Relaxed structures from a DFT study of Rh on Al's site in Y3Al5O12 (Ia-3d)

They can include metastable forms and reference structures, such as a clean host or a free molecule. Learned potentials proposed many of the starting structures, and made any amorphous part.

A periodic cell (Al19O48RhY12), relaxed in r2SCAN with forces of up to 0.16 eV/Å left:
80
Lattice="6.0052 6.0052 -6.0052 6.0052 6.0052 6.0052 6.0052 -6.0052 -6.0052" pbc="T T T"
O 11.638 0.691 -10.116
Al 10.495 -0.003 -8.967
O 13.231 2.409 -8.637
O 9.361 1.215 -8.387
Al 12.012 3.002 -7.509
O 8.41 3.375 -7.218
O 7.79 -0.377 -6.612
O 6.698 -4.108 -6.384
O 11.408 1.784 -6.384
O 12.613 4.216 -6.374
Al 9.008 -1.501 -6.006
Y 9.002 1.494 -6.008
Al 9.052 4.486 -6.01
Y 14.995 4.501 -6.018
O 6.625 1.772 -5.637
O 10.223 -0.366 -5.405
O 13.783 6.375 -5.387
O 7.903 5.629 -5.316
O 8.415 -2.627 -4.787
O 14.411 2.635 -4.79
O 9.634 3.351 -4.792
Y 6.018 -2.981 -4.505
Al 6.009 2.96 -4.488
Y 12.012 2.999 -4.507
O 6.373 -0.6 -4.217
O 12.382 0.621 -4.234
O 11.632 5.401 -4.222
O 8.639 1.216 -3.609
O 15.388 4.796 -3.604
O 9.382 7.226 -3.6
O 4.792 2.379 -3.354
O 7.218 3.602 -3.377
O 13.229 8.403 -3.376
Al 3.004 -3.003 -3.005
Y 4.508 0.001 -3.001
Al 7.509 0 -3.004
Y 10.506 -0.011 -3.024
Al 3.005 3.004 -3.004
Al 9.009 3.002 -3.004
Y 7.516 6.014 -2.983
Al 10.506 6.005 -3.004
Y 13.505 6.006 -3.008
O 13.228 3.628 -2.654
O 4.791 -2.4 -2.634
O 10.8 2.402 -2.631
O 8.634 -1.221 -2.41
O 2.631 1.213 -2.404
O 9.379 4.787 -2.4
O 6.384 0.603 -1.785
O 5.639 5.386 -1.774
O 11.642 6.606 -1.791
Y 6.006 3.009 -1.497
Al 12.008 3.046 -1.522
Y 12.002 8.987 -1.509
O 8.385 2.651 -1.217
O 3.608 3.375 -1.217
O 9.602 8.636 -1.223
O 10.117 0.375 -0.693
O 4.235 -0.372 -0.622
O 7.796 6.375 -0.602
O 11.391 4.233 -0.373
Rh 0.003 0.002 -0.003
Al 6.006 0 -0.001
Y 3.025 1.505 0.01
Al 8.967 1.517 0.001
Y 9.014 4.512 -0.004
Al 6.008 6.005 -0.001
Al 12.011 6.005 -0.002
Al 9.01 7.511 -0.002
O 5.405 1.791 0.366
O 6.61 4.221 0.378
O 11.322 10.115 0.373
O 10.227 6.385 0.603
O 9.609 2.63 1.208
Al 6.006 3.003 1.503
O 8.659 4.789 2.376
O 4.785 3.598 2.628
Al 3.003 3.002 3
Al 7.527 6.009 2.958
O 6.383 5.314 4.106

A periodic cell (Al19O48RhY12, charge +2, atomic moments summing to 2 μB), relaxed in r2SCAN with forces of up to 0.23 eV/Å left:
80
Lattice="6.0052 6.0052 -6.0052 6.0052 6.0052 6.0052 6.0052 -6.0052 -6.0052" pbc="T T T"
O 11.636 0.614 -10.191
Al 10.477 -0.026 -8.964
O 13.224 2.391 -8.639
O 9.374 1.217 -8.401
Al 12.007 2.991 -7.503
O 8.38 3.378 -7.229
O 7.787 -0.364 -6.615
O 6.622 -4.181 -6.38
O 11.405 1.781 -6.37
O 12.613 4.212 -6.377
Al 8.998 -1.495 -6.011
Y 9.005 1.493 -6.015
Al 9.055 4.471 -6.033
Y 14.921 4.466 -6.022
O 6.605 1.788 -5.644
O 10.22 -0.369 -5.405
O 7.828 5.631 -5.393
O 13.799 6.367 -5.408
O 8.398 -2.63 -4.793
O 14.404 2.623 -4.792
O 9.618 3.366 -4.793
Y 6.023 -2.907 -4.469
Al 6.032 2.958 -4.472
Y 12.006 3.001 -4.509
O 6.376 -0.6 -4.215
O 12.377 0.599 -4.219
O 11.646 5.397 -4.226
O 8.629 1.216 -3.616
O 15.389 4.783 -3.633
O 9.38 7.219 -3.617
O 4.792 2.394 -3.368
O 7.229 3.631 -3.379
O 13.228 8.396 -3.386
Y 10.474 -0.016 -3.098
Al 3.004 -3.002 -3.004
Y 4.508 0.007 -3.002
Al 7.502 0.005 -2.993
Al 3.004 3.003 -3.004
Al 9.01 3.003 -3.004
Al 10.515 6.001 -3.015
Y 13.505 5.999 -3.007
Y 7.548 6.02 -2.909
O 4.791 -2.391 -2.624
O 10.789 2.372 -2.629
O 13.227 3.612 -2.639
O 8.637 -1.213 -2.392
O 2.629 1.224 -2.375
O 9.39 4.789 -2.393
O 6.37 0.608 -1.783
O 5.643 5.408 -1.79
O 11.641 6.607 -1.794
Y 6.014 3.007 -1.496
Al 11.986 3.048 -1.536
Y 11.995 8.913 -1.544
O 8.4 2.638 -1.216
O 3.615 3.384 -1.217
O 9.62 8.636 -1.216
O 4.219 -0.363 -0.601
O 10.191 0.374 -0.616
O 7.798 6.377 -0.603
O 11.412 4.218 -0.365
Rh 0.002 0 -0.003
Al 6.006 0 -0.001
Y 3.098 1.539 0.014
Al 8.963 1.533 0.024
Y 9.013 4.513 0.005
Al 6.007 6.006 -0.001
Al 12.011 6.005 -0.002
Al 9.021 7.502 0.002
O 5.406 1.793 0.368
O 6.614 4.225 0.363
O 11.397 10.186 0.371
O 10.231 6.371 0.607
O 9.639 2.626 1.221
Al 6.011 3.015 1.494
O 8.644 4.788 2.391
O 4.793 3.616 2.629
Al 3.004 3.003 3.001
Al 7.543 6.032 2.955
O 6.385 5.391 4.183

A periodic cell (Al19O48RhY12, charge +4), relaxed in r2SCAN with forces of up to 0.17 eV/Å left:
80
Lattice="6.0052 6.0052 -6.0052 6.0052 6.0052 6.0052 6.0052 -6.0052 -6.0052" pbc="T T T"
O 11.611 0.614 -10.211
Al 10.464 -0.025 -8.955
O 13.223 2.383 -8.633
O 9.371 1.224 -8.39
Al 12.004 2.984 -7.498
O 8.366 3.394 -7.228
O 7.787 -0.361 -6.617
O 6.615 -4.195 -6.39
O 11.402 1.776 -6.361
O 12.612 4.206 -6.372
Al 8.991 -1.496 -6.009
Al 6.006 0 -6.006
Y 9.004 1.493 -6.015
Al 9.065 4.467 -6.024
Y 14.912 4.463 -6.029
O 6.603 1.788 -5.644
O 10.221 -0.374 -5.399
O 7.804 5.616 -5.391
O 13.797 6.362 -5.411
O 8.393 -2.632 -4.79
O 14.404 2.621 -4.79
O 9.621 3.363 -4.782
Y 6.033 -2.895 -4.463
Al 6.028 2.949 -4.468
Y 12.004 3 -4.504
O 6.376 -0.602 -4.211
O 12.379 0.594 -4.214
O 11.647 5.393 -4.228
O 8.627 1.215 -3.615
O 15.394 4.78 -3.643
O 9.379 7.217 -3.621
O 4.787 2.388 -3.366
O 7.23 3.644 -3.39
O 13.228 8.395 -3.389
Y 10.47 -0.026 -3.105
Al 3.003 -3.003 -3.004
Y 4.512 0.005 -2.998
Al 7.5 0.002 -2.986
Al 3.004 3.003 -3.002
Al 9.008 3.002 -3.003
Al 10.517 6.002 -3.02
Y 13.501 5.999 -3.009
Y 7.547 6.028 -2.905
O 4.788 -2.392 -2.618
O 10.784 2.356 -2.613
O 13.231 3.618 -2.64
O 8.638 -1.214 -2.385
O 2.622 1.226 -2.363
O 9.39 4.79 -2.391
O 6.367 0.609 -1.78
O 5.64 5.409 -1.794
O 11.64 6.608 -1.794
Y 6.01 3.002 -1.492
Al 11.989 3.056 -1.541
Y 11.981 8.904 -1.548
O 8.397 2.638 -1.224
O 3.612 3.386 -1.216
O 9.625 8.638 -1.219
O 4.216 -0.362 -0.597
O 10.212 0.388 -0.61
O 7.799 6.38 -0.607
O 11.413 4.218 -0.365
Rh 0.001 0.001 0.002
Al 6.004 -0.001 -0.001
Y 3.107 1.541 0.02
Al 8.949 1.533 0.019
Y 9.014 4.51 0.01
Al 6.008 6.006 -0.002
Al 9.027 7.504 0.002
O 5.403 1.795 0.368
O 6.619 4.231 0.355
O 11.403 10.2 0.383
O 10.229 6.367 0.61
O 9.648 2.608 1.222
Al 6.015 3.019 1.488
O 8.645 4.779 2.385
O 4.794 3.624 2.621
Al 7.554 6.03 2.949
Al 3.003 3.002 3.001
O 6.406 5.394 4.208

A periodic cell (Al19O48RhY12, charge +4, atomic moments summing to 3.7 μB), relaxed in r2SCAN with forces of up to 0.24 eV/Å left:
80
Lattice="6.0052 6.0052 -6.0052 6.0052 6.0052 6.0052 6.0052 -6.0052 -6.0052" pbc="T T T"
O 11.625 0.608 -10.216
Al 10.478 -0.031 -8.956
O 13.221 2.381 -8.644
O 9.383 1.219 -8.392
Al 12.003 2.99 -7.511
O 8.376 3.384 -7.229
O 7.785 -0.373 -6.625
O 6.617 -4.212 -6.391
O 11.398 1.779 -6.377
O 12.612 4.209 -6.384
Al 9 -1.499 -6.013
Al 6.006 0 -6.007
Y 8.995 1.491 -6.01
Al 9.063 4.473 -6.039
Y 14.908 4.461 -6.023
O 6.608 1.786 -5.651
O 10.217 -0.366 -5.408
O 7.803 5.621 -5.392
O 13.796 6.362 -5.413
O 8.395 -2.634 -4.798
O 14.394 2.623 -4.786
O 9.622 3.374 -4.788
Y 6.025 -2.892 -4.463
Al 6.039 2.949 -4.478
Y 12.009 2.996 -4.508
O 6.376 -0.597 -4.215
O 12.371 0.601 -4.221
O 11.642 5.388 -4.229
O 8.631 1.221 -3.62
O 15.392 4.784 -3.638
O 9.382 7.217 -3.621
O 4.788 2.39 -3.382
O 7.228 3.638 -3.387
O 13.233 8.389 -3.382
Y 10.465 -0.02 -3.113
Al 3.004 -3.003 -3.004
Y 4.513 -0.002 -2.994
Al 7.504 0.007 -2.996
Al 3.004 3.003 -3.004
Al 9.01 3.003 -3.004
Al 10.514 5.999 -3.012
Y 13.502 6.008 -3.015
Y 7.555 6.025 -2.895
O 4.787 -2.384 -2.627
O 10.791 2.367 -2.622
O 13.231 3.616 -2.626
O 8.636 -1.212 -2.388
O 2.625 1.222 -2.37
O 9.388 4.784 -2.389
O 6.375 0.618 -1.781
O 5.648 5.405 -1.788
O 11.642 6.603 -1.794
Y 6.01 3.011 -1.499
Al 11.98 3.056 -1.531
Y 11.993 8.897 -1.549
O 8.396 2.631 -1.221
O 3.625 3.383 -1.222
O 9.623 8.64 -1.211
O 4.223 -0.356 -0.596
O 10.216 0.384 -0.617
O 7.801 6.372 -0.6
O 11.41 4.219 -0.358
Rh 0.002 0 -0.002
Al 6.007 0 -0.002
Y 3.11 1.544 0.015
Al 8.957 1.533 0.03
Y 9.023 4.514 0
Al 6.006 6.006 -0.002
Al 9.018 7.505 0.004
O 5.406 1.797 0.376
O 6.62 4.227 0.37
O 11.403 10.217 0.381
O 10.233 6.379 0.617
O 9.643 2.621 1.221
Al 6.014 3.016 1.504
O 8.635 4.785 2.383
O 4.796 3.625 2.635
Al 7.541 6.037 2.947
Al 3.004 3.003 3.001
O 6.395 5.398 4.207

A periodic cell (Al19O48RhY12, charge -2, atomic moments summing to 2 μB), relaxed in r2SCAN with forces of up to 0.13 eV/Å left:
80
Lattice="6.0052 6.0052 -6.0052 6.0052 6.0052 6.0052 6.0052 -6.0052 -6.0052" pbc="T T T"
O 11.619 0.792 -9.969
Al 9.014 2.996 -9.008
Al 10.495 0.009 -8.921
O 13.248 2.421 -8.637
O 9.33 1.205 -8.347
Al 12.024 2.998 -7.525
O 8.455 3.377 -7.207
O 7.789 -0.418 -6.606
O 6.817 -3.969 -6.404
O 11.415 1.773 -6.414
O 12.611 4.208 -6.373
Al 9.016 -1.528 -5.998
Al 6.017 -0.007 -6.004
Y 9.005 1.476 -5.997
Al 9.102 4.477 -5.989
Y 15.065 4.527 -6.024
Al 12.017 5.999 -5.999
O 6.691 1.733 -5.631
O 10.228 -0.378 -5.411
O 13.757 6.372 -5.322
O 8.051 5.599 -5.206
O 8.442 -2.64 -4.774
O 14.421 2.635 -4.782
O 9.674 3.31 -4.794
Y 6.022 -3.055 -4.526
Al 6.001 2.868 -4.464
Y 12.025 2.989 -4.515
O 12.391 0.674 -4.264
O 6.383 -0.599 -4.208
O 11.607 5.398 -4.227
O 8.654 1.216 -3.602
O 15.402 4.794 -3.564
O 9.385 7.229 -3.578
O 7.212 3.561 -3.386
O 13.241 8.4 -3.365
O 4.804 2.312 -3.292
Y 4.531 -0.017 -2.981
Al 7.541 -0.013 -2.999
Y 10.546 -0.028 -2.958
Al 3.01 2.995 -3.003
Al 9.014 2.995 -3
Y 7.496 6.007 -3.047
Al 10.496 6.005 -3
Y 13.504 6.006 -3.007
Al 9.01 8.995 -3.008
O 13.228 3.657 -2.687
O 4.793 -2.412 -2.64
O 10.813 2.436 -2.619
O 8.64 -1.255 -2.447
O 2.625 1.193 -2.438
O 9.377 4.779 -2.404
O 6.43 0.589 -1.767
O 11.647 6.59 -1.789
O 5.644 5.341 -1.75
Y 6 3.016 -1.482
Al 12.033 3.083 -1.521
Y 11.999 9.039 -1.474
O 8.33 2.708 -1.205
O 3.607 3.358 -1.218
O 9.571 8.626 -1.244
O 9.879 0.43 -0.864
O 4.263 -0.376 -0.658
O 7.807 6.37 -0.591
O 11.359 4.248 -0.367
Y 2.967 1.471 0.009
Al 8.885 1.533 -0.011
Y 9.037 4.522 -0.012
Al 6.012 6.005 0
Al 9.017 7.525 -0.005
O 5.421 1.79 0.37
O 6.609 4.231 0.417
O 11.161 9.873 0.434
O 10.25 6.416 0.6
O 9.578 2.612 1.2
Al 6.007 2.998 1.529
O 8.725 4.79 2.32
O 4.765 3.55 2.628
Al 7.552 5.987 2.876
O 6.45 5.132 3.873
Rh 5.934 5.929 5.925

A periodic cell (Al19O48RhY12, charge -1, atomic moments summing to 1 μB), relaxed in r2SCAN with forces of up to 0.15 eV/Å left:
80
Lattice="6.0052 6.0052 -6.0052 6.0052 6.0052 6.0052 6.0052 -6.0052 -6.0052" pbc="T T T"
O 11.624 0.829 -9.909
Al 9.012 2.993 -9.009
Al 10.487 0.012 -8.901
O 13.266 2.444 -8.613
O 9.316 1.206 -8.34
Al 12.017 2.998 -7.515
O 8.426 3.374 -7.215
O 7.788 -0.402 -6.606
O 6.734 -4.076 -6.392
O 11.406 1.771 -6.406
O 12.61 4.207 -6.368
Al 9.01 -1.52 -5.999
Al 6.01 -0.01 -6.007
Y 8.994 1.484 -5.997
Al 9.065 4.479 -6.004
Y 15.033 4.506 -6.017
Rh 6.01 5.996 -6.007
Al 12.016 5.997 -6.006
O 6.642 1.76 -5.64
O 10.223 -0.379 -5.402
O 13.787 6.362 -5.376
O 7.942 5.605 -5.274
O 8.415 -2.641 -4.784
O 14.427 2.635 -4.794
O 9.65 3.335 -4.794
Y 6.017 -3.019 -4.5
Al 6.006 2.938 -4.488
Y 12.016 2.986 -4.513
O 12.396 0.659 -4.269
O 6.38 -0.6 -4.214
O 11.623 5.398 -4.227
O 8.645 1.215 -3.608
O 15.403 4.798 -3.578
O 9.373 7.211 -3.594
O 7.216 3.583 -3.379
O 13.235 8.391 -3.379
O 4.796 2.357 -3.341
Y 4.52 -0.013 -2.998
Al 7.526 -0.008 -3.004
Y 10.536 -0.032 -3.008
Al 3.008 2.994 -3.004
Al 9.013 2.994 -3.004
Y 7.49 6.017 -3
Al 10.499 5.995 -3.004
Y 13.502 5.999 -3.011
Al 9.012 8.998 -3.004
O 13.23 3.629 -2.667
O 4.79 -2.405 -2.63
O 10.809 2.403 -2.63
O 8.652 -1.225 -2.415
O 2.622 1.19 -2.432
O 9.38 4.772 -2.401
O 6.4 0.589 -1.782
O 11.644 6.588 -1.794
O 5.63 5.329 -1.739
Y 6.01 3.002 -1.493
Al 12.019 3.049 -1.521
Y 12.007 9.008 -1.512
O 8.375 2.651 -1.215
O 3.599 3.353 -1.215
O 9.609 8.628 -1.224
O 10.084 0.382 -0.735
O 4.239 -0.374 -0.632
O 7.802 6.366 -0.606
O 11.383 4.228 -0.369
Y 2.993 1.482 0.008
Al 8.961 1.508 -0.006
Y 9.032 4.501 -0.01
Al 6.01 5.996 -0.001
Al 9.016 7.506 -0.009
O 5.415 1.781 0.36
O 6.62 4.217 0.398
O 11.291 10.062 0.382
O 10.238 6.389 0.597
O 9.599 2.612 1.208
Al 6.008 2.99 1.507
O 8.709 4.78 2.331
O 4.758 3.542 2.604
Al 7.539 5.975 2.892
O 6.402 5.159 3.901

A periodic cell (Al19O48RhY12, charge +1, atomic moments summing to 1 μB), relaxed in r2SCAN with forces of up to 0.14 eV/Å left:
80
Lattice="6.0052 6.0052 -6.0052 6.0052 6.0052 6.0052 6.0052 -6.0052 -6.0052" pbc="T T T"
O 11.637 0.637 -10.172
Al 10.483 -0.019 -8.97
O 13.227 2.4 -8.637
O 9.372 1.218 -8.396
Al 12.01 2.999 -7.503
O 8.393 3.379 -7.224
O 7.791 -0.367 -6.612
O 6.67 -4.129 -6.374
O 11.408 1.785 -6.373
O 12.614 4.217 -6.373
Al 9.006 -1.493 -6.009
Al 6.006 0.002 -6.005
Y 9.002 1.499 -6.012
Al 9.049 4.479 -6.017
Y 14.965 4.479 -6.011
O 6.619 1.774 -5.634
O 10.223 -0.363 -5.401
O 7.857 5.635 -5.361
O 13.794 6.373 -5.4
O 8.413 -2.62 -4.786
O 14.405 2.627 -4.787
O 9.626 3.361 -4.789
Y 6.027 -2.94 -4.495
Al 6.02 2.962 -4.484
Y 12.011 3.003 -4.503
O 6.376 -0.601 -4.214
O 12.378 0.605 -4.219
O 11.643 5.401 -4.223
O 8.635 1.217 -3.609
O 15.381 4.789 -3.616
O 9.383 7.223 -3.608
O 4.794 2.388 -3.359
O 7.223 3.617 -3.377
O 13.229 8.403 -3.377
Y 10.485 -0.007 -3.062
Al 3.005 -3 -3.003
Y 4.507 0.007 -2.997
Al 7.505 0.004 -2.996
Al 3.006 3.004 -3.001
Al 9.01 3.005 -3.001
Al 10.515 6.005 -3.009
Y 13.506 6.003 -3.004
Y 7.535 6.018 -2.945
O 4.794 -2.395 -2.631
O 10.796 2.391 -2.628
O 13.229 3.622 -2.644
O 8.637 -1.215 -2.396
O 2.637 1.221 -2.387
O 9.384 4.793 -2.396
O 6.377 0.608 -1.783
O 5.642 5.405 -1.784
O 11.642 6.61 -1.79
Y 6.01 3.009 -1.497
Al 11.999 3.049 -1.522
Y 11.996 8.941 -1.513
O 8.395 2.645 -1.214
O 3.616 3.382 -1.215
O 9.608 8.631 -1.219
O 4.224 -0.366 -0.605
O 10.164 0.37 -0.645
O 7.797 6.376 -0.604
O 11.401 4.234 -0.369
Rh 0.003 0.004 0.002
Al 6.006 0.003 0.001
Y 3.055 1.527 0.01
Al 8.972 1.526 0.013
Y 9.017 4.512 0.005
Al 6.007 6.007 0.001
Al 9.015 7.505 0.006
O 5.405 1.795 0.369
O 6.612 4.225 0.371
O 11.351 10.139 0.366
O 10.228 6.377 0.61
O 9.626 2.629 1.217
Al 6.009 3.011 1.501
O 8.647 4.792 2.39
O 4.792 3.613 2.635
Al 3.005 3.004 3.002
Al 7.536 6.027 2.967
O 6.381 5.372 4.169

A periodic cell (Al19O48RhY12, charge +3, atomic moments summing to 2.8 μB), relaxed in r2SCAN with forces of up to 0.23 eV/Å left:
80
Lattice="6.0052 6.0052 -6.0052 6.0052 6.0052 6.0052 6.0052 -6.0052 -6.0052" pbc="T T T"
O 11.623 0.611 -10.214
Al 10.472 -0.026 -8.954
O 13.221 2.385 -8.641
O 9.374 1.221 -8.401
Al 12.004 2.986 -7.5
O 8.373 3.385 -7.229
O 7.786 -0.361 -6.618
O 6.616 -4.209 -6.394
O 11.401 1.777 -6.368
O 12.612 4.211 -6.378
Al 8.992 -1.495 -6.014
Al 6.006 0 -6.007
Y 9.005 1.492 -6.015
Al 9.065 4.468 -6.033
Y 14.899 4.464 -6.022
O 6.601 1.791 -5.647
O 10.218 -0.372 -5.405
O 7.805 5.62 -5.392
O 13.801 6.365 -5.411
O 8.392 -2.635 -4.797
O 14.403 2.623 -4.791
O 9.618 3.366 -4.789
Y 6.022 -2.887 -4.464
Al 6.033 2.947 -4.467
Y 12.004 3.001 -4.515
O 6.378 -0.6 -4.213
O 12.374 0.596 -4.216
O 11.65 5.394 -4.228
O 8.628 1.215 -3.616
O 15.395 4.783 -3.639
O 9.378 7.216 -3.621
O 4.789 2.394 -3.367
O 7.229 3.637 -3.385
O 13.228 8.396 -3.387
Y 10.469 -0.016 -3.118
Al 3.004 -3.003 -3.004
Y 4.513 0.007 -3.001
Al 7.5 0.007 -2.988
Al 3.004 3.003 -3.004
Al 9.009 3.003 -3.004
Al 10.518 5.999 -3.021
Y 13.502 5.999 -3.007
Y 7.552 6.02 -2.89
O 4.791 -2.391 -2.623
O 10.789 2.368 -2.623
O 13.23 3.612 -2.64
O 8.639 -1.211 -2.388
O 2.623 1.223 -2.369
O 9.391 4.79 -2.392
O 6.367 0.611 -1.781
O 5.646 5.411 -1.793
O 11.639 6.606 -1.795
Y 6.015 3.007 -1.491
Al 11.985 3.059 -1.541
Y 11.996 8.892 -1.549
O 8.401 2.638 -1.22
O 3.616 3.383 -1.217
O 9.626 8.641 -1.212
O 4.217 -0.36 -0.598
O 10.214 0.384 -0.618
O 7.8 6.379 -0.603
O 11.417 4.215 -0.362
Rh 0.002 0 -0.002
Al 6.006 0 -0.001
Y 3.12 1.542 0.014
Al 8.953 1.537 0.024
Y 9.012 4.514 0.005
Al 6.007 6.006 -0.001
Al 9.026 7.501 0.006
O 5.406 1.795 0.369
O 6.618 4.229 0.361
O 11.403 10.214 0.384
O 10.232 6.368 0.61
O 9.645 2.619 1.22
Al 6.014 3.019 1.491
O 8.644 4.784 2.391
O 4.797 3.622 2.631
Al 7.548 6.032 2.945
Al 3.004 3.003 3.001
O 6.396 5.394 4.205

A periodic cell (Al19O48RhY12, atomic moments summing to 1.9 μB), relaxed in r2SCAN with forces of up to 0.37 eV/Å left:
80
Lattice="6.0052 6.0052 -6.0052 6.0052 6.0052 6.0052 6.0052 -6.0052 -6.0052" pbc="T T T"
O 11.638 0.598 -10.219
Al 10.505 -0.003 -9.006
O 13.173 2.448 -8.641
O 9.39 1.225 -8.406
Al 11.971 3.006 -7.507
O 8.408 3.375 -7.219
O 7.809 -0.366 -6.604
O 6.599 -4.217 -6.364
O 11.399 1.777 -6.375
O 12.657 4.195 -6.42
Al 9.021 -1.495 -6.007
Al 6.013 0.013 -6.003
Y 9.004 1.503 -6.006
Al 9.011 4.499 -6.001
Y 15.024 4.508 -5.981
Al 6.004 6 -5.999
O 6.627 1.795 -5.605
O 10.226 -0.364 -5.394
O 7.793 5.626 -5.399
O 13.82 6.389 -5.431
O 8.367 -2.589 -4.8
O 14.422 2.616 -4.782
O 9.621 3.374 -4.788
Y 5.995 -2.995 -4.505
Y 12.074 2.922 -4.502
Al 5.995 3.003 -4.493
O 11.91 5.157 -4.288
O 6.362 -0.589 -4.21
O 12.385 0.571 -4.219
O 8.644 1.221 -3.617
O 15.386 4.78 -3.596
O 9.108 7.366 -3.615
O 4.788 2.392 -3.357
O 7.201 3.595 -3.351
Rh 10.502 6.096 -3.358
O 13.235 8.425 -3.371
Al 8.943 -2.909 -2.98
Y 4.495 -0.001 -3.013
Al 7.501 0.026 -3.013
Y 10.512 0.004 -2.992
Al 3.012 2.995 -2.988
Al 9.013 2.988 -3.02
Y 7.469 5.979 -2.974
Y 13.529 6.01 -2.954
O 4.762 -2.378 -2.631
O 10.809 2.389 -2.64
O 13.265 3.567 -2.59
O 8.631 -1.17 -2.389
O 2.637 1.197 -2.384
O 9.321 4.759 -2.392
O 6.368 0.627 -1.789
O 5.617 5.386 -1.778
O 11.758 6.716 -1.755
Y 6.014 2.979 -1.485
Al 12.009 3.009 -1.498
Y 12.007 9 -1.488
O 8.418 2.635 -1.224
O 3.641 3.354 -1.19
O 9.585 8.666 -1.221
O 4.24 -0.376 -0.568
O 10.237 0.367 -0.603
O 7.784 6.369 -0.602
O 11.408 4.236 -0.377
Al 6.066 -0.044 -0.048
Y 2.946 1.511 -0.025
Al 9.031 1.51 -0.009
Y 9.029 4.513 -0.015
Al 5.996 5.986 -0.001
Al 9.008 7.508 -0.022
O 6.588 4.185 0.36
O 11.401 10.221 0.381
O 5.373 1.688 0.506
O 10.227 6.387 0.592
O 9.622 2.643 1.207
Al 5.997 3.001 1.526
O 8.641 4.796 2.384
O 4.767 3.609 2.64
Al 9 3.01 2.997
Al 7.508 5.991 3.009
O 6.375 5.403 4.224

A periodic cell (Al19O48RhY12, charge +2), relaxed in r2SCAN with forces of up to 0.22 eV/Å left:
80
Lattice="6.0052 6.0052 -6.0052 6.0052 6.0052 6.0052 6.0052 -6.0052 -6.0052" pbc="T T T"
O 11.634 0.621 -10.216
Al 10.51 0 -9.008
Al 9.014 2.998 -8.993
O 13.236 2.411 -8.642
O 9.387 1.209 -8.386
Al 12.006 3.009 -7.506
O 8.409 3.377 -7.211
O 7.78 -0.368 -6.599
O 6.606 -4.208 -6.383
O 11.417 1.772 -6.391
O 12.601 4.228 -6.357
Al 6 -5.99 -6.001
Al 9.013 -1.502 -5.999
Y 9.02 1.501 -6.011
Al 9.011 4.512 -5.998
Y 15.028 4.504 -5.999
Al 6.023 -0.033 -5.912
O 6.592 1.776 -5.658
O 10.225 -0.369 -5.4
O 7.798 5.651 -5.382
O 13.788 6.374 -5.415
O 8.419 -2.652 -4.78
O 14.415 2.627 -4.801
O 9.628 3.395 -4.77
Y 5.992 -3.01 -4.509
Y 12.055 2.903 -4.517
Al 6 2.995 -4.506
O 11.714 5.365 -4.252
O 6.376 -0.633 -4.193
O 12.387 0.594 -4.225
O 8.638 1.191 -3.638
O 15.392 4.797 -3.625
O 9.306 7.254 -3.638
O 4.789 2.396 -3.373
O 7.231 3.594 -3.371
O 13.221 8.382 -3.356
Al 8.989 -2.906 -2.971
Y 4.492 0 -3.005
Al 7.507 0.001 -3.004
Y 10.519 0.001 -3.003
Al 8.99 2.909 -3.035
Y 7.408 6.003 -3.002
Rh 10.507 6.003 -3.016
Y 13.613 6.005 -3.001
O 10.796 2.404 -2.651
O 4.79 -2.397 -2.633
O 13.222 3.627 -2.649
O 8.638 -1.188 -2.37
O 2.627 1.222 -2.41
O 9.314 4.758 -2.363
O 6.376 0.634 -1.814
O 5.628 5.383 -1.794
O 11.703 6.639 -1.761
Y 5.993 3.009 -1.501
Al 12.008 3.012 -1.51
Y 12.05 9.107 -1.489
O 8.42 2.653 -1.227
O 3.598 3.388 -1.231
O 9.626 8.62 -1.236
O 4.22 -0.354 -0.599
O 10.226 0.37 -0.607
O 7.797 6.36 -0.626
O 11.392 4.237 -0.389
Al 6.027 0.031 -0.097
Y 2.96 1.515 -0.1
Al 9.014 1.502 -0.009
Al 6 5.989 -0.005
Al 9.011 7.499 -0.011
Y 8.97 4.492 0.098
O 5.386 1.765 0.392
O 6.605 4.207 0.375
O 11.417 10.239 0.385
O 10.224 6.36 0.599
O 9.602 2.617 1.231
Al 6.003 2.993 1.509
O 8.632 4.782 2.408
O 4.789 3.601 2.648
Al 7.508 6.005 3.002
Al 9.014 9.013 2.987
O 6.382 5.411 4.223
